First-principles data

Task: estimate the r²SCAN result for sodium hyperoxide (Pnnm).
Answer: volume 13.2 Å³ per atom
When NaO2 (Pnnm) is measured, the volume is 13.53 Å³/atom (diffraction).

Q: What does r²SCAN with spin–orbit coupling give for free holes in Ge1 Te4 Ti1 (Cmc2_1) (remark: The undoped crystal's own electrons and holes change the coefficient by 10 μV/K or more up to 10¹⁸ per cm³ at 300 K, up to 10¹⁹ at 600 K and up to 10²⁰ at 900 K, and the second set's often at heavier doping and lower temperature too. Those values hang on the gap, and on giving electrons and holes the same relaxation time. r2SCAN usually makes a gap too narrow. HSE06 gives these bands a gap of 0.61 eV)?
A: The Seebeck coefficient at 300 K (doping 1e+18 per cm³) is 388 μV/K, the Seebeck coefficient at 300 K (doping 1e+19 per cm³) is 225 μV/K, the Seebeck coefficient at 300 K (doping 1e+20 per cm³) is 106 μV/K and the Seebeck coefficient at 300 K (doping 1e+21 per cm³) is 39 μV/K.

Task: estimate the r²SCAN result for Cs2Al2As2O7 (Imm2) (remark: without LO-TO splitting).
Answer: highest zone-center phonon frequency 940 cm⁻¹

Q: What does HSE06 with spin–orbit coupling give for free holes in YAB (yttrium aluminium borate) (R32) (remark: The holes are so heavy that they may hop rather than move in bands, which the calculation assumes)?
A: The highest power factor over relaxation time (300 K) is 3.4 ×10¹⁰ W/(m K² s), the highest power factor over relaxation time (600 K) is 6.7 ×10¹⁰ W/(m K² s) and the highest power factor over relaxation time (900 K) is 11 ×10¹⁰ W/(m K² s).

Q: What does r²SCAN give for Ti1 W7 (Im-3m)?
A: The mean on site force constant (Ti) is 241 N/m and the mean on site force constant (W) is 296 N/m.

Task: estimate the r²SCAN+U and HSE06 result for TiV3O8 (Cc).
Answer: largest longitudinal e 0.47 C/m², largest longitudinal d 3.1 pC/N, largest shear d 4.1 pC/N, size of hydrostatic d 1.2 pC/N, largest longitudinal g 17.2 mV m/N and largest thickness coupling k2 0.5 %

Task: estimate the r²SCAN result for shimazakiite-4O (dicalcium diborate).
Answer: largest longitudinal e 0.07 C/m², largest longitudinal d 1.1 pC/N, largest shear d 4.6 pC/N, size of hydrostatic d 0.0 pC/N, largest longitudinal g 16.2 mV m/N and largest thickness coupling k2 0.0 %

Q: What does r²SCAN give for alpha-Ga4GeO8?
A: The Frohlich mass (hole) is 5.5 m_e and the Frohlich mass (electron) is 0.29 m_e.

Q: What does r²SCAN with spin–orbit coupling give for electrons as charge carriers in Ag2 Ge1 Hg1 O4 (Fmm2) (remark: The undoped crystal's own electrons and holes change the coefficient by 10 μV/K or more up to 10¹⁹ per cm³ at 300 K, up to 10²⁰ at 600 K and up to 10²⁰ at 900 K, and the second set's often at heavier doping and lower temperature too. Those values hang on the overlap, and on giving electrons and holes the same relaxation time. r2SCAN can close a real gap. HSE06 gives these bands a gap of 0.81 eV)?
A: The Seebeck coefficient at 900 K (doping 1e+18 per cm³) is -64 μV/K, the Seebeck coefficient at 900 K (doping 1e+19 per cm³) is -64 μV/K and the Seebeck coefficient at 900 K (doping 1e+20 per cm³) is -67 μV/K.

Q: What does r²SCAN+rVV10 give for Ag2 Si1 Te4 Zn1 (I-42m)?
A: The volume is 29.4 Å³ per atom.

Task: estimate the r²SCAN result for F2 O4 Se1 Sr2 (C2/c) (at 600 K).
Answer: frequency below which heat is carried in 100 nm grains (50%) 63 cm-1 and frequency below which heat is carried in 100 nm grains (90%) 345 cm-1

Task: estimate the r²SCAN+U result for La2 Ni1 O6 Ti1 (P2_1/c) (at 300 K).
Answer: lattice thermal conductivity (a) 4.5 W/(m K), lattice thermal conductivity (b) 3.8 W/(m K) and lattice thermal conductivity (c) 4.4 W/(m K)